Calculated properties

Calculations on an isolated neutral Sc–Zr atom pair (in the lowest electronic state located) with scalar-relativistic r2SCAN yield an E$_{HOMO}$ at R = 0.25 Å of -3.95 eV, an E$_{HOMO}$ at R = 0.3 Å of -5.21 eV, an E$_{HOMO}$ at R = 0.35 Å of -4.54 eV, an E$_{HOMO}$ at R = 0.4 Å of -4.47 eV, an E$_{HOMO}$ at R = 0.45 Å of -4.21 eV and an E$_{HOMO}$ at R = 0.5 Å of -3.94 eV. Calculations on the gas-phase reaction AlCl3(NH3) → AlCl3 + NH3 with a collision-limit estimate on r2SCAN-D4//PBE0-D3(BJ) (remark: not checked against measurements) yield a log10 of the upper limit to the high-pressure-limit rate constant (s⁻¹) at 200 °C of -0.1, a log10 of the upper limit to the high-pressure-limit rate constant (s⁻¹) at 300 °C of 2.9 and a log10 of the upper limit to the high-pressure-limit rate constant (s⁻¹) at 400 °C of 5.0. Calculations on a Zn atom (bonded to 4 O; 2.47 Å from the defect) at interstitial H (charge +1; as a hydroxyl; nearest metals Zn at 2.2 Å, Zn at 2.5 Å, Zn at 2.5 Å, In at 2.7 Å and Zn at 3.1 Å) in a-In–Ga–Zn–O with cation ratio In:Ga:Zn = 1:1:2 with LAK on r2SCAN geometries (remark: such values missed their lab check; a learned potential made the glass) yield a ⁶⁷Zn NQCC (C_Q) of -12.9 MHz. With B2GP-PLYP-D3(BJ)//ωB97X-D3(BJ), we obtain for gaseous RhCl2Br⁺ (quartet, cation of: bromodichlororhodium) (remark: a ground state's spin is unsure) an electronic spin-state splitting E$_{doublet}$ − E$_{quartet}$ of 0.17 eV. Calculations on the gas-phase reaction ScCp2(iBu) → ScCp2 + iBu with ωB97M(2)//PBE0-D3(BJ) (remark: not checked against measurements) yield a BDE_298 of 265.5 kJ/mol. Calculations on polar o-HfO$_2$ with 3.12% of the cations replaced by Ca and 1.56% of the O sites left vacant as compensation ((001)-oriented film at -3% epitaxial strain, biaxial, one Hf$_{31}$CaO$_{63}$ special quasirandom structure, uniform switching through the t-phase) with PBEsol (remark: not checked against measurements) yield a ΔE$_{sw}$ (switching barrier) of 67.0 meV per formula unit, an end-point energy difference of the switching path (final minus initial) at fixed dopant arrangement of 22.3 meV per formula unit and a P$_s$ along c (ΔP/2) of 58.2 μC/cm². Calculations on P63mc 4H-SiC with 0.781% substitution of C by P (3.8×10²⁰ cm⁻³) (uncharged dopants in a regular array, each on a quasi-cubic site next to 4 silicon atoms, r2SCAN lattice as before doping, 3m symmetry at the dopant, SOC ignored) with LAK on r2SCAN geometries (remark: not checked against measurements; another form is close in energy, and other methods may prefer it) yield an E$_F$ − E$_C$ (undoped host with the same number of electrons in jellium) of 0.207 eV. With HSE06 ΔSCF on r2SCAN+rVV10 geometries, we obtain for a C atom (in C3H5O2; bonded to 2 O and C) of reacted EtCOOH (split into C3H5O2 (on Si) and H (on O)) on surface of dried amorphous SiO$_2$, with exposed Si atoms under strain and 1.4 free OH per square nanometre (coverage 0.69 × 10¹⁴ cm⁻²) (remark: not checked against measurements; one small patch, and a learned potential made the glass; the surface is metastable, as it has a lower form; other products may be lower; less sure, as electrons probably drifted into a level that the hole pulls down) a core-level C 1s binding-energy shift (relative to C bonded to 2 O and C in gaseous EtCOOH) of 0.02 eV. With PBEsol, we obtain for Y–Ge co-doped polar o-phase ZrO$_2$ (Pca2_1) with Y on 12.5% and Ge on 6.25% of cation sites, compensated by vacancies on 3.12% of O sites (cell and ions relaxed to zero stress, single Zr$_{26}$Y$_4$Ge$_2$O$_{62}$ SQS cell, single-domain state, 1 along the long axis, 3 along P measured from the fluorite phase) (remark: not checked against measurements) an elastic stiffness constant C$_{44}$ of 52 GPa, an elastic stiffness constant C$_{55}$ of 57 GPa and an elastic stiffness constant C$_{66}$ of 83 GPa. With r2SCAN-D4//ωB97X-D3(BJ), we obtain for the gas-phase dissociative ionization e⁻ + SiH3(NEtMe) → SiH2(NEtMe) + H⁺ + 2 e⁻ (remark: not checked against measurements) a thermochemical threshold E$_{th}$(0 K) of 17.17 eV. With ωB97X-D3(BJ), we obtain for the insertion reaction Ti(CH$_3$)Cl$_3$ + SiH$_2$ → Ti(SiH$_2$Cl)(CH$_3$)Cl$_2$ in the gas phase a r(Ti–Cl) of the reacting bond in the first reactant of 2.17 Å, a MBO of the reacting Ti–Cl bond in reactant 1 of 1.15 and a Ti Hirshfeld charge (first reactant) of 0.45 e. With r2SCAN+rVV10, we obtain for the reaction MoO2Cl2 → MoO2Cl* + Cl* at a full inhibitor layer of 3-hexyne (bound by hexyne → C6H9* + ½ H2; 2.7 per nm²) on bare Cu(111) surface (1.48 nm² periodic slab model) a Bader partial charge on the reacting Mo atom in the transition-state structure of 2.03 e and a Bader partial charge on the reacting Cl atom in the transition-state structure of -0.61 e. Calculations on gaseous Ru(allyl)(CO)2 (name: (allyl)dicarbonylruthenium) with binary-encounter-Bethe (BEB) theory on Hartree-Fock orbitals with an ωB97M-V threshold (remark: not checked against measurements; Hartree-Fock's electronic state may differ from DFT's) yield a total electron-impact ionization cross section Q$_{ion}$(70 eV) of 17.5 Å², a total electron-impact ionization cross section Q$_{ion}$(100 eV) of 17.4 Å², a total electron-impact ionization cross section Q$_{ion}$(200 eV) of 14.4 Å², a total electron-impact ionization cross section Q$_{ion}$(500 eV) of 8.71 Å² and a total electron-impact ionization cross section Q$_{ion}$(1000 eV) of 5.36 Å². With LDA, we obtain for polar orthorhombic (Pca21) Hf0.5Zr0.5O2 with In on 12.5% of the cation sites and compensating vacancies on 3.12% of the O sites (stress-free, one quasi-random Hf14Zr14In4O62 cell, uniform polarization reversal with oxygen crossing the cation planes, through Pbcm) (remark: not checked against measurements) a ΔE$_{sw}$ (switching barrier) of 175.3 meV per formula unit, an end-point energy difference of the switching path (final minus initial) at fixed dopant arrangement of 22.2 meV per formula unit and a P$_s$ along c (ΔP/2) of 74.8 μC/cm². Calculations on gaseous PF2 (name: phosphorus difluoride) with ωB97M-V//ωB97X-D3(BJ) (remark: not checked against measurements) yield a vertical IP of 8.98 eV, an adiabatic ionization energy of 8.73 eV, a vertical electron affinity (VEA) of 0.52 eV, an EA_adiab of 0.76 eV and an anion vertical detachment energy of 0.99 eV. With scalar-relativistic Hartree-Fock, we obtain for an isolated neutral Na–Ag atom pair (state: lowest found, energy reference: free atoms) (remark: not checked against measurements) an interaction energy at a separation of 0.5 Å of 1013.6 eV, an interaction energy at a separation of 0.6 Å of 573.6 eV, an interaction energy at a separation of 0.7 Å of 344.2 eV, an interaction energy at a separation of 0.8 Å of 216.0 eV, an interaction energy at a separation of 0.9 Å of 140.1 eV and an interaction energy at a separation of 1 Å of 92.36 eV. Calculations on an unsupported (010) nanosheet comprising 5 cationic layers of orthorhombic Pca21-HfO$_2$ (polar along c, both faces bare) with r2SCAN+rVV10 (remark: not checked against measurements; it may have no barrier to the lower form; only metastable) yield a polar displacement ratio u$_{mid}$/u$_{bulk}$ (mid-film component along u$_{bulk}$) of 71 %, a modulus of the in-plane polar displacement u$_{IP}$ (cations relative to anions, slab centre) of 0.216 Å and a magnitude of the out-of-plane cation–anion polar displacement at the film center of 0.017 Å. With PBEsol, we obtain for a 5-atom Ag cluster on bare GaAs(110) (lowest form found, unreacted with the surface) (remark: the same calculation in r2SCAN+rVV10 missed its lab check; the flat form isn't level) a binding energy per atom relative to isolated adatoms (positive = bound) of 0.48 eV, an adatom detachment energy (one atom, final state an isolated adatom) of 0.33 eV, an energy per atom relative to the bulk metal of 0.73 eV, a per-atom atomisation energy of the adsorbed cluster into gas-phase atoms, leaving the clean slab of 2.36 eV and a fragmentation energy into adsorbed clusters of 3 and 2 atoms of 0.10 eV. Calculations on an O atom (bonded to 1 Ga at 1.85 Å and 2 Zn at 1.90 to 1.95 Å; 4.6 Å from the defect's centre; 1.7 Å into the amorphous InGaZnO4 from the interface) at an O vacancy with added N (charge -1; 2.5 Å into the amorphous InGaZnO4 from the interface) in a stack of amorphous Al2O3 on amorphous InGaZnO4 with HSE06 ΔSCF (remark: atoms' shifts narrowly missed their lab check; one small model of the interface; includes a wider rearrangement of the stack) yield an O 1s binding energy shift with respect to the same atom without the defect of -0.34 eV. Calculations on KRh$_2$P$_2$ (space group I4/mmm) with r2SCAN yield a lattice constant a of 3.902 Å and a unit-cell parameter c of 13.152 Å. Experimentally, KRh2P2 (I4/mmm) has a = 3.884 Å. With r2SCAN, we obtain for the F$_\text{O}$–Mg$_\text{Hf}$ pair in HfZrO$_4$ (space group Pc) (ordered phase of the alloy, minimum-energy defect configuration at each q) (remark: not checked against measurements) a V$_{rel}$ (q = -1, E$_F$ = VBM) of 0.7 Å^3, a relaxation volume in charge state -1 with the Fermi level at the conduction band minimum of -1.4 Å^3, a formation energy shift per percent of tensile biaxial (001) strain, q = -1, at E$_F$ = E$_V$ of 21 meV/% and a slope of defect formation energy vs. tensile strain, uniaxial stress along [100], charge -1, Fermi level at the valence band edge of 21 meV/%. With ωB97M-V//ωB97X-D3(BJ), we obtain for the dissociation of PtBr(CO) into Pt(CO) and Br in the gas phase (remark: not checked against measurements) a bond strength (BDE, 0 K) of 2.74 eV. Calculations on solid Al(C4H14BN2)2H (C4H14BN2 has SMILES CN(C)[BH2-]N(C)C) (molecular crystal, space group Pnn2, 2 formula units per primitive cell, an ordered model of a disordered crystal) with r2SCAN+rVV10//rev-vdW-DF2 (remark: the same calculation in rev-vdW-DF2 missed its lab check on differences between like compounds; melting and decomposition are ignored) yield a base-10 logarithm of the vapor pressure in Pa at 25 °C of -3.3, a base-10 logarithm of the vapor pressure in Pa at 100 °C of 0.4, a base-10 logarithm of the vapor pressure in Pa at 150 °C of 2.1, a base-10 logarithm of the vapor pressure in Pa at 200 °C of 3.5 and a sublimation temperature T$_{sub}$ at a vapour pressure of 1 mmHg of 423 K. With rev-vdW-DF2, we obtain for the reaction CH2CH2OH* → CHCH2OH* + H* on Ir(111) (remark: not checked against measurements) a ΔE of reaction with adsorbates at infinite separation of -0.12 eV.